Simulation summary

Ga3AsSb2 (I-4m2, No. 119), (100) face, 6.3 Å film; AM05 (remark: doubtful: it includes the strain energy of another functional's geometry); surface energy γ: 0.55 J/m^2
In2AlNP2 (P3m1, No. 156); PBEsol; a-axis lattice constant: 3.841 Å; unit-cell parameter c: 9.514 Å
TiHfCN (R3m, No. 160); PBEsol; N(E) within ~0.2 eV of E_F: 0.303 states/eV per atom; mean Fermi speed: 6.509 10⁵ m/s
ScGaZnO4 (R3m, No. 160), (11-20) face, 4.9 Å film; PBEsol; calculated E_g (direct): 2.540 eV
Sn3SiS8 (C2); revPBE; effective mass of electrons: 0.62 m_0
Rb2KAuO (P4/mmm); PBEsol; calculated density: 4.528 g/cm^3; mean nearest-neighbour distance: 2.881 Å; a-axis lattice constant: 5.484 Å; unit-cell parameter c: 5.159 Å; average distance d_avg from K to the 2 nearest atoms: 2.579 Å; average distance d_avg from Rb to the 2 nearest atoms: 2.742 Å
Fe2CoPd (P4/mmm), (110) surface, 3.8 Å film; PBEsol; N(E) within ~0.2 eV of E_F: 0.868 states/eV per atom; near-E_F spin polarization: -61.22 %; highest spin magnetic moment among all atomic sites: 2.918 μ_B
NbMo3C2N2 (P3m1, No. 156); LDA; N(E) within ~0.4 eV of E_F: 0.291 states/eV per atom
SnGe5N8 (R-3m, No. 166), O on the N site (next to 4 Ge), 1 in 16; PBE; calculated widest DOS gap near the Fermi level E_F: 0.537 eV; calculated E_gap (HOMO-LUMO): 0.000 eV
ZnInAlO4 (Imma, No. 74), neutral vacant In site, 28-atom cell, from the pure elements; PET-OMat-S (machine-learned potential); defect formation energy: 7.36 eV
LiLaTiO4 (P4/nmm), (100) surface, 9.4 Å film; HSE06+D3(BJ)-ATM; ionization potential: 5.83 eV
Mo2S2SeTe (P3m1, No. 156), P on the Se site, 1 in 4; LDA (remark: doubtful: it includes the strain energy of another functional's geometry); ΔE_sub: 1.12 eV
TaW2Mo2 (Fmm2, No. 42), (010) face, 4.5 Å film; PBE; calculated bandgap: 0.00 eV
PbTe (Fm-3m), Sb substituting for Te, 1 in 16; PBEsol (remark: doubtful: it includes the strain energy of another functional's geometry); ΔE_sub: 1.22 eV
MgZnO2 (R-3m, No. 166), (11-20) face, 9.0 Å film; HSE06@PBE; calculated E_g (direct): 2.859 eV; vs measured: MgZnO2 (alloy, P63mc): band gap 4.5 eV (film)
CsFe2SiAs (I4mm, No. 107), Rb on the Cs site, 1 in 5; PBEsol; N(E) within ~0.4 eV of E_F: 0.804 states/eV per atom; near-E_F spin polarization: -61.91 %; total spin magnetic moment of the cell: 11.54 μ_B; highest spin magnetic moment among all atomic sites: 1.353 μ_B
K2AgAs (Cmcm, No. 63); HSE06+D3(BJ); calculated bandgap: 1.68 eV
Mg2Sn3O8 (C2/m), (100) surface, 14.8 Å film; PBEsol; surface energy γ: 0.55 J/m^2
As2S3 (diarsenic trisulfide), atomically thin sheet; PBE; ionization potential: 5.79 eV
rutile hafnium dioxide; r2SCAN; V/N: 12.6 Å³/atom; vs measured: HfO2 (P21/c): volume 11.53 Å³/atom (diffraction)
In4AlAsP4 (Cm), neutral Li interstitial, 30-atom cell, from the pure elements; PBEsol; defect formation energy: 0.03 eV
CuPt-ordered In2PAs (R3m), (11-20) surface, 4.2 Å film; SevenNet-l3i5 (machine-learned potential); surface energy γ: 0.42 J/m^2
SrPb2BaHF7 (Amm2, No. 38); LAK (remark: doubtful: it includes the strain energy of another functional's geometry); enthalpy of mixing ΔH_mix from the Amm2 end members Sr3BaHF7 and Pb3BaHF7: -11.40 meV per atom
ZrWAl6 (C2/m), under +1% of biaxial strain in the (001) plane ({101} on the underlying tetragonal axes); LDA; N(E) within ~0.4 eV of E_F: 0.330 states/eV per atom
AuGe2 (Fm-3m, No. 225), (311) face, 9.3 Å film; PBEsol; mean nearest-neighbour distance: 2.584 Å; film thickness (nucleus to nucleus): 7.940 Å; shortest interatomic distance d_min: 2.492 Å
Be4SeS3 (P-43m, No. 215); BLYP; ΔE_f: -1.11 eV atom⁻¹
Ta2WMoSe8 (Pmm2); LAK (remark: doubtful: the average over energy may be far from the value at the Fermi level itself, and can even change the other way); N(E) within ~0.4 eV of E_F: 0.427 states/eV per atom
In2Al5PAs6 (P1, No. 1); PBE+D3; calculated widest DOS gap near the Fermi level E_F: 1.011 eV; calculated E_gap (HOMO-LUMO): 1.011 eV
Hg2Zn3S4Se (R3m, No. 160); r2SCAN; V/N: 22.7 Å³/atom
GaAlAsSb (R3m); PBE; K_0: 55 GPa
Al3PAs2 (I-4m2, No. 119), neutral vacant Al site (next to 4 As), 30-atom cell; r2SCAN; calculated widest DOS gap near the Fermi level E_F: 1.135 eV; calculated E_gap (HOMO-LUMO): 0.181 eV
1T-hafnium disulphide (P-3m1, No. 164), atomically thin sheet, 2 layers; rev-vdW-DF2; ionization potential: 6.63 eV